Computed values

1. Sr$_3$ZnO (Pm$\bar{3}$m): DFT (r2SCAN) N(E) within ~0.2 eV of E$_F$ 0.869 states/eV per atom
2. GaAl$_3$N$_3$As (P3m1): rVV10 N(E) within ~0.2 eV of E$_F$ 0.166 states/eV per atom
3. A15 V3Ge (Pm-3n): TM N(E) within ~0.2 eV of E$_F$ 1.491 states/eV per atom
4. MnGe (P6/mmm): DFT (r2SCAN) N(E) within ~0.2 eV of E$_F$ 0.313 states/eV per atom, spin polarisation in the vicinity of the Fermi level -28.96 %, highest spin magnetic moment among all atomic sites 2.475 Bohr magnetons; vs experiment: MnGe (P213): ordered moment 1.81 μB (for Mn, in a model of a helix of constant moment, at 1.8 K, by neutron diffraction, on a powder)